Calculated properties

Ni3CoSn3 [Cm] was studied in hybrid DFT (HSE06), where its density of states within about 0.2 eV of the Fermi energy equals 0.348 states/eV per atom, its DOS spin polarization near EF equals -0.49 % and its largest single-site spin moment (m_max) equals 1.959 Bohr magnetons. PtIn3 [I4/mmm, #139] was studied in hybrid DFT (HSE06), where its formation energy per atom equals -0.1 eV/atom. Zn3Al2S5Se [R3, #146] was studied in PET-OMat-S (machine-learned potential), where its isotropic shear modulus μ (Hill approximation) equals 26.78 GPa, its VRH Young's modulus equals 67.50 GPa, its elastic stiffness constant C11 equals 78.45 GPa, its elastic stiffness constant C12 equals 29.90 GPa, its elastic stiffness constant C13 equals 24.74 GPa and its elastic stiffness constant C33 equals 109.7 GPa. rock-salt InAs was studied in DFT (r2SCAN), where its atomic volume equals 23 A^3/atom. As measured, InAs (F-43m) has a volume of 27.79 Å³/atom (diffraction). Within MS1, Rb3BiAs6Se12 [P-3, #147] (same cell size and shape as K3BiAs6Se12) is found to have a calculated Eg of 1.9 eV. Within mBEEF, Ru2CuAl [P4/mmm, #123] is found to have a density of states within about 0.2 eV of the Fermi energy of 0.729 states/eV per atom and a Fermi-surface average of vF of 4.023 10⁵ m/s. Within MACE-MPA-0 (machine-learned potential), RuRh [P-3m1, #164] (uniaxially strained by +3% along [11-20], zero transverse strain) is found to have an E_strain of 20.41 meV/atom and an applied uniaxial stress (σ > 0 for tension) of 14.62 GPa. Within MACE-MPA-0 (machine-learned potential), Ge3SeTe2 [Pmmn, #59] (-1% (100) biaxial strain) is found to have an atomic volume of 26 A^3/atom. Within DFT-PBEsol, CoFe8Pt3 [P2/m, #10] is found to have an a-axis length of 5.156 angstrom, a b of 3.683 angstrom, a c lattice constant of 8.163 angstrom, a mass density of 12.27 g/cm^3, a nearest-neighbor distance averaged over all atoms of 2.548 angstrom and a lattice parameter β (conventional cell) of 107.7 °. Within LAK, C30H36Br2N2O4 [P-1] (remark: doubtful: it includes the strain energy of another functional's geometry) is found to have a formation energy per atom of -0.3 eV/atom. Within PET-OMat-S (machine-learned potential), TiNbCu4Al2 [P4/mmm, #123] (ε_biax = +2% in the (001) plane, all other strains zero) is found to have an E_strain of 9.546 meV/atom and an average of the two in-plane principal stresses (tension taken as positive) of 5.247 GPa. Within DFT-PBEsol, NbW2 [Fd-3m, #227] is found to have a density of states within about 0.2 eV of the Fermi energy of 1.149 states/eV per atom, an isotropic shear modulus μ (Hill approximation) of 78.22 GPa, a VRH Young's modulus of 213.4 GPa, an elastic stiffness constant C11 of 340.9 GPa, an elastic stiffness constant C12 of 222.6 GPa and an elastic stiffness constant C44 of 94.29 GPa. Within SevenNet-l3i5+D3(BJ) (machine-learned potential), As2SO2 [P1] (P1 order with 67% unlike pairs) is found to have a ΔE vs. C2 order of -5.776 meV/atom. Within r2SCAN+rVV10, Mg2MnCl6 [C2/m, #12] (ferromagnetically ordered) is found to have a largest single-site spin moment (m_max) of 4.521 Bohr magnetons. AgCuHgGeTe4 [I-4, #82] was studied in DFT (r2SCAN), where its atomic volume equals 30 A^3/atom. LaPtPdIn2 [P4/nmm, #129] was studied in SevenNet-l3i5 (machine-learned potential), where its atomic volume equals 23 A^3/atom. PtCo2Ge4 [R-3m, #166] was studied in r2SCAN+rVV10, where its atomic volume equals 15 A^3/atom. Within DFT (r2SCAN), ordered MgSn0.5Ge0.5P2 [I-4, #82] is found to have a formation energy per atom of -0.4 eV/atom. Within optB88-vdW, C16H16N2S4 [P-1, #2] is found to have a CBM effective mass of 4.08 m₀. Within HSE12s, ordered Ba3Si0.5Ge0.5O [I-42m, #121] (+3% strain applied along the [110] axis) is found to have a calculated smallest direct gap of 0.199 eV. Within SCAN, a sheet of Hg6TeS3Se2 (remark: doubtful) is found to have an electron affinity (EA) of 4.9 eV. Ir2Ga5 [C2/c, #15] (-2% strain applied along the [010] axis) was studied in DFT (r2SCAN), where its maximum distance from Ga to its first-shell neighbors equals 3.048 angstrom and its mean transverse strain ε_trans equals 0.500 %. Within DFT-PBEsol, Be4CdSe2Te3 [R3m, #160] is found to have a calculated Eg of 1.9 eV. Zr2CrIr2CuGa2 [P-4m2, #115] was studied in MACE-MPA-0 (machine-learned potential), where its formation energy per atom equals -0.5 eV/atom.